Compound & Symmetry & System & Functional & Remark & Result & lab value \\
\hline
trigonal AlAs$_{3}$GaIn & P3m1 & - & PBE & - & lowest zone-center optical phonon frequency (negative if imaginary) 51.52 1/cm & - \\
tetragonal CdSnTe$_{4}$Tl$_{2}$ & I$\bar{4}$2m & uniaxial strain ∥ [110]: -0.75% & PBE & doubtful & electron effective mass m* 0.18 m_0 & - \\
orthorhombic CSiTi$_{2}$ & Pmmn & - & r2SCAN & - & average volume per atom 13.2 Å^3/atom & - \\
orthorhombic N$_{2}$VW & Pmm2 & biaxially strained by +0.8% in the (001) plane & PBEsol & - & electronic density of states near the Fermi level (within about 0.2 eV) 0.470 states/eV per atom; strain energy per atom 3.059 meV/atom; half-trace of the in-plane stress tensor (compression negative) 6.823 GPa & - \\
cubic lanthanum dihydride & - & initial space group I4/mmm & TPSS & - & electronic density of states near the Fermi level (within about 0.2 eV) 0.296 states/eV per atom; average band velocity magnitude at E$_{F}$ 5.430 10⁵ m/s & - \\
monoclinic MoS$_{5}$Zr & Pm & - & PBE & - & ΔH$_{f}$ -0.58 eV per atom & - \\
trigonal Al$_{3}$Ga$_{2}$InN$_{6}$ & P3m1 & [0001] axis strained by -3%, remaining dimensions unchanged & PBE0@PBE & - & calculated band-gap energy 3.32 eV & - \\
delta-TaN & Fm-3m & - & PET-MAD-S 1.6 (machine-learned potential) & - & isotropic aggregate V$_{P}$ 4.923 km s⁻¹; transverse elastic wave velocity in the polycrystal 1.967 km s⁻¹; θ$_{D}$ from elastic constants 301.9 K & - \\
WSSe & P-3m1 & - & HSE06@PBE & - & calculated band-gap energy 0.69 eV & WSSe (P3m1): optical gap 1.9 eV (film, 1 layer, 0 K, photoluminescence) \\
orthorhombic HfP$_{2}$S$_{6}$ & Fdd2 & biaxially strained by +1% in the (001) plane & TPSS & doubtful & electron effective mass m* 1.75 m_0 & - \\
cubic WSi$_{2}$ (tungsten disilicide) & Fm$\bar{3}$m & - & PBEsol & - & crystallographic density D$_{x}$ 8.012 g/cm³; avg. NN distance r$_{NN}$ 2.528 Å; a 5.838 Å; minimum nearest-neighbour distance for W 2.528 Å & WSi2 (tetragonal, I4/mmm): density 9.87 g/cm³ (theoretical density) \\
orthorhombic Ta$_{2}$O$_{5}$ (tantalum pentoxide) & Pmm2 & uniaxial strain ∥ [001]: +0.5% & vdW-DF-C09 & - & hole effective mass (harmonic mean over directions) 1.767 m_0 & - \\
monoclinic Hg$_{3}$S$_{2}$Se & C2 & (001) in-plane biaxial strain of +2%, no out-of-plane cell relaxation & PBE+D3(BJ) & doubtful & strain energy per atom 2.411 meV/atom & - \\
orthorhombic Co$_{5}$Ge$_{6}$HfNi & Cmm2 & uniaxial strain ∥ [100]: +0.75% & PBEsol & - & electronic density of states near the Fermi level (within about 0.4 eV) 0.712 states/eV per atom; DOS spin polarization near E$_{F}$ 1.67 %; maximum spin magnetic moment on a single atom 0.182 Bohr magnetons; strain energy per atom 0.520 meV/atom; uniaxial stress (tension positive) 1.905 GPa & - \\
Ga2Al3As5 & I-4m2 & +1.6% biaxial strain in the (001) plane, other dimensions held & PBE & without LO-TO splitting & highest phonon wavenumber at q = 0 (without LO–TO splitting) 362 1/cm & - \\
trigonal MoNbS$_{3}$Se & P3m1 & P = 4.5 GPa & PBE+D3(BJ) & - & a 3.211 Å; length of lattice vector c 11.61 Å; crystallographic density D$_{x}$ 5.833 g/cm³; avg. NN distance r$_{NN}$ 2.435 Å; shortest Mo–neighbor distance in the first coordination shell 2.391 Å; longest Mo–neighbour distance in the first coordination sphere 2.516 Å & - \\
hexagonal Co$_{3}$Pt$_{2}$Re$_{3}$ & P$\bar{6}$m2 & - & LDA & - & electronic density of states near the Fermi level (within about 0.2 eV) 1.036 states/eV per atom; DOS spin polarization near E$_{F}$ -23.04 %; maximum spin magnetic moment on a single atom 0.659 Bohr magnetons & - \\
trigonal PtS$_{2}$ (platinum disulfide) & P$\bar{3}$m1 & - & LDA & - & lowest zone-center optical phonon frequency (negative if imaginary) 294.9 1/cm & - \\
trigonal ordered Ge$_{0.4375}$Si$_{0.5625}$ & P3m1 & - & r2SCAN & - & a 3.897 Å; length of lattice vector c 25.78 Å; crystallographic density D$_{x}$ 3.727 g/cm³; avg. NN distance r$_{NN}$ 2.390 Å & - \\
PbSiC2 & P-4m2 & - & LDA & - & lowest zone-center optical phonon frequency (negative if imaginary) 194.7 1/cm & - \\
monoclinic Ba$_{2}$O$_{9}$SrTi$_{3}$ & Cm & - & rigid-ion Morse (force field) & doubtful & G$_{H}$ 89.51 GPa; isotropic Young's modulus in the Voigt–Reuss–Hill (VRH) scheme 227.3 GPa; Poisson's ratio ν$_{H}$ in the Hill approximation 0.270; isotropic aggregate V$_{P}$ 7.044 km s⁻¹; transverse elastic wave velocity in the polycrystal 3.956 km s⁻¹; θ$_{D}$ from elastic constants 563.5 K & - \\
orthorhombic O$_{6}$RuSr$_{2}$Zr & Amm2 & P = 2 GPa & PBE & - & electronic density of states near the Fermi level (within about 0.2 eV) 0.340 states/eV per atom; DOS spin polarization near E$_{F}$ -7.26 %; maximum spin magnetic moment on a single atom 1.113 Bohr magnetons & - \\
trigonal AgAuSn$_{2}$ & P$\bar{3}$m1 & - & PET-MAD-S 1.6 (machine-learned potential) & - & lowest zone-center optical phonon frequency (negative if imaginary) 62.78 1/cm & - \\
Hf2TiN3 & C2/m & - & optB88-vdW & - & electronic density of states near the Fermi level (within about 0.4 eV) 0.366 states/eV per atom & - \\